Calculated properties

1. antimonselite (antimony selenide): BEEF-vdW a 12.854 angstrom, lattice constant b 4.060 angstrom, c 11.891 angstrom; vs observed: a = 11.781, b = 3.977, c = 11.631 Å (powder X-ray diffraction, on the paper's own axes)
2. chalcocyanite (copper sulfate): r²SCAN a 8.385 angstrom, lattice constant b 6.662 angstrom, c 4.878 angstrom; vs observed: a = 8.39, b = 6.69, c = 4.83 Å (diffraction, on the paper's own axes)
3. senarmontite (antimony trioxide): revPBE a 12.696 angstrom; vs observed: a = 11.152 Å (senarmontite, cubic, 299 K)
4. B2 AlPd (Pm-3m): PBEsol a 3.043 angstrom; vs observed: a = 3.043 Å (CsCl type, high-temperature modification, X-ray diffraction)
5. SbTeI (C2/m): r2SCAN+D3 a 13.894 angstrom, lattice constant b 4.254 angstrom, c 9.380 angstrom, crystallographic angle β 129.12 deg; vs observed: a = 13.698, b = 4.229, c = 9.191 Å (monoclinic, single crystal, single-crystal XRD, on the paper's own axes)
6. W18O49 (violet tungsten oxide) (P2/m): BLYP a 14.298 angstrom, lattice constant b 3.839 angstrom, c 18.017 angstrom, crystallographic angle β 110.62 deg; vs observed: a = 18.318, b = 3.783, c = 14.028 Å (diffraction structure refinement, on the paper's own axes)
7. Sn3ZnCs2Se8 (P212121): PBE0 (remark: it relaxed far from the starting structure) a 7.877 angstrom, lattice constant b 13.766 angstrom, c 18.659 angstrom; vs observed: a = 7.815, b = 12.653, c = 18.375 Å (293 K, diffraction, on the paper's own axes)
8. Lu5Ge3 (P63/mcm): MS2 a 8.198 angstrom, c 6.114 angstrom; vs observed: a = 8.24, c = 6.17 Å (hexagonal)
9. brucite Mg(OH)2 (P-3m1): MS2 a 3.143 angstrom, c 4.678 angstrom; vs observed: a = 3.12, c = 4.73 Å (CdI2 type (C6))
10. α-manganese molybdate: BLYP a 10.650 angstrom, lattice constant b 9.691 angstrom, c 7.217 angstrom, crystallographic angle β 105.93 deg; vs observed: a = 10.469, b = 9.516, c = 7.143 Å (single crystal, single-crystal X-ray diffraction, on the paper's own axes)
11. Li3N (lithium nitride) (P6/mmm): LDA a 3.543 angstrom, c 3.786 angstrom; vs observed: a = 3.66, c = 3.89 Å (P6/mmm)
12. CuV2S4 (Fd-3m): r²SCAN a 9.860 angstrom; vs observed: a = 9.808 Å (spinel)
13. olivine-type lithium magnesium phosphate: r2SCAN+rVV10 a 10.078 angstrom, lattice constant b 5.867 angstrom, c 4.664 angstrom; vs observed: a = 10.147, b = 5.909, c = 4.692 Å (diffraction, on the paper's own axes)
14. Cd2SrSb2 (P-3m1): RPBE a 4.856 angstrom, c 8.027 angstrom; vs observed: a = 4.709, c = 7.822 Å (diffraction)
15. V2MnO4 (Fd-3m): PBEsol a 8.337 angstrom; vs observed: a = 8.522 Å (cubic spinel, 298 K)
16. Ti4AlN3 MAX phase: RPBE a 3.012 angstrom, c 23.630 angstrom; vs observed: a = 2.991, c = 23.396 Å (diffraction)
17. rock salt lanthanum monosulfide (Fm-3m): PBE+D3 a 5.818 angstrom; vs observed: a = 5.855 Å
18. wolframite-type magnesium molybdate: HSE06 a 4.691 angstrom, lattice constant b 5.700 angstrom, c 4.871 angstrom, crystallographic angle β 90.15 deg
19. Na2O (Fm-3m): revPBE+D3 a 5.480 angstrom; vs observed: a = 5.55 Å (fluorite, X-ray diffraction)
20. magnetoplumbite-type strontium hexaferrite: revPBE+D3 (remark: D3 may have made this false) a 5.845 angstrom, c 23.003 angstrom; vs observed: a = 5.864, c = 23.03 Å (magnetoplumbite (M-type), 298 K)
21. In4Te3 (tetraindium tritelluride) (Pnnm): r2SCAN0 a 12.928 angstrom, lattice constant b 16.294 angstrom, c 4.405 angstrom; vs observed: a = 12.749 Å (single crystal, single-crystal X-ray diffraction, on the paper's own axes)
22. AlSc2 (P63/mmc): PBE+D3 a 4.834 angstrom, c 6.062 angstrom; vs observed: a = 4.888, c = 6.166 Å (Ni2In type, powder, X-ray diffraction)
23. rhombohedral nickel subsulfide: BLYP a 5.851 angstrom, c 7.309 angstrom; vs observed: a = 5.747, c = 7.135 Å (diffraction)
24. K3Mo10O30 (C2/m): revTPSS a 18.951 angstrom, lattice constant b 7.584 angstrom, c 10.186 angstrom, crystallographic angle β 119.58 deg
25. PbCl2-type thorium disulfide (Pnma): rVV10 a 7.352 angstrom, lattice constant b 4.334 angstrom, c 8.733 angstrom; vs observed: a = 7.267, b = 4.273, c = 8.615 Å (diffraction, on the paper's own axes)
26. C14 Laves phase NbFe2 (P63/mmc): PBEsol a 4.705 angstrom, c 7.740 angstrom; vs observed: a = 4.82, c = 7.87 Å (MgZn2 type (C14))
27. chalcopyrite cadmium tin arsenide: RPBE a 6.291 angstrom, c 12.312 angstrom; vs observed: a = 6.084, c = 11.916 Å (chalcopyrite)
28. half-Heusler NiTiSb: LDA a 5.816 angstrom; vs observed: a = 5.878 Å (diffraction)
29. 3C-silicon carbide (F-43m): r2SCAN+D4 a 4.347 angstrom; vs observed: a = 4.36 Å (3C, 298 K)
30. GdCd4O10B3 (Cm): r²SCAN a 7.941 angstrom, lattice constant b 15.716 angstrom, c 3.538 angstrom, crystallographic angle β 100.10 deg
31. monoclinic thallium gallium diselenide (C2/c): r2SCAN-L a 10.892 angstrom, lattice constant b 10.881 angstrom, c 15.934 angstrom, crystallographic angle β 99.77 deg; vs observed: a = 10.772, b = 10.771, c = 15.636 Å (monoclinic layered, literature crystal structure, on the paper's own axes)
32. cementite-type Pd3Si: vdW-DF3-opt2 a 5.773 angstrom, lattice constant b 7.584 angstrom, c 5.308 angstrom; vs observed: a = 5.735, b = 7.555, c = 5.26 Å (diffraction, on the paper's own axes)